{"formula": "monoclinic C₂H₈N₂O₇V₂Zn₂", "sg": "P2₁", "xc": "r2SCAN+U+rVV10", "volume [Å³/atom]": 9.8, "measured": "volume 10.08 Å³/atom (296 K, diffraction)"}
{"formula": "IrBi2", "sg": "Pnnm", "xc": "r2SCAN+rVV10", "field gradient Vzz (Bi) [×10²¹ V/m²]": -34.6, "field gradient's asymmetry (Bi)": 0.06, "quadrupole coupling size (Bi) [MHz]": 353, "highest NQR line (Bi) [MHz]": 58.9}